Computed values

formula; symmetry; case; functional; remark; result; experiment
Ce3AlN; Pm-3m; -; HISS; -; calculated band gap 0.0 eV; -
Ga₂NP; P3m1; -; DFT (r2SCAN); -; volume per atom 16 Å^3/atom; -
SrZrGe₂O₇; C2; -; SevenNet-l3i5 (machine-learned potential); -; lowest optical phonon frequency at Γ (imaginary shown as negative) 49.68 cm-1; -
Si2TeS3; C2; -; PET-MAD-S 1.6 (machine-learned potential); -; "directionally averaged lattice thermal conductivity κL at 300 K 7.028 W/(m·K); direction-averaged lattice contribution to the thermal conductivity at 300 K with every element isotopically pure 7.201 W/(m·K)"; -
magnesium lead tin selenide (MgPb₂Sn₂Se₅); R3m; -; vdW-DF; -; ΔEf -0.7 eV/atom; -
La₂W₄PbSiGe₂C₂; I4mm; -; hybrid DFT (HSE06); -; volume per atom 17 Å^3/atom; -
Ga₃AlBAs₅; R3m; -; hybrid DFT (HSE06); doubtful: it includes the strain energy of another functional's geometry; ΔEf -0.3 eV/atom; -
MgSnCl6; R-3; -; DFT-PBEsol; -; B0 26 GPa; -
Zn₂CdTeO₆; R3; -; hybrid DFT (HSE06); -; electron effective mass 0.26 m₀; -
fluorite-type CrO2; Fm-3m; -; rSCAN; doubtful: it includes the strain energy of another functional's geometry; ΔEf -1.9 eV/atom; CrO2 (P42/mnm): formation enthalpy -596.2 kJ/mol (298 K)
In2AlGaS4; I-42m; -; DFT (r2SCAN); -; volume per atom 23 Å^3/atom; -
Ga₃P₂Sb; Imm2; -; hybrid DFT (HSE06); -; calculated direct band gap 1.559 eV; Ga3P2Sb (alloy, F-43m): band gap 1.65 eV (film)
ordered CoPSe₀.₇₅S₀.₂₅; R3; -; LDA+U; -; "orientationally averaged electronic relative permittivity εr,∞ 19.70; long-wavelength index of refraction (isotropic average) 4.439"; -
molybdenum silicide (Mo₂Si); I4/mcm; shear strain of +5.4% between the [100] and [001] directions; DFT (LDA); -; "electronic density of states near the Fermi level (within about 0.2 eV) 0.813 states/eV per atom; energy relative to the unstrained structure 19.13 meV per atom; shear stress 8.022 GPa"; -
calcium platinum silicide (Ca₂Pt₃Si); R3̄m; -; DFT (r2SCAN); without LO-TO splitting; highest phonon wavenumber at q = 0 (without LO–TO splitting) 266 cm-1; -
TaP; Pnma; -; DFT (r2SCAN); without LO-TO splitting; highest phonon wavenumber at q = 0 (without LO–TO splitting) 394 cm-1; TaP (I41md): highest zone-centre phonon 411 cm⁻¹ (single crystal, Raman at room temperature)